First-principles data

With vdW-DF-cx, we obtain for α-Sn2Pd a unit-cell parameter a of 6.507 Å and a unit cell dimension c of 24.455 Å. Measurements on it find a = 6.492, c = 24.363 Å (tetragonal, powder XRD).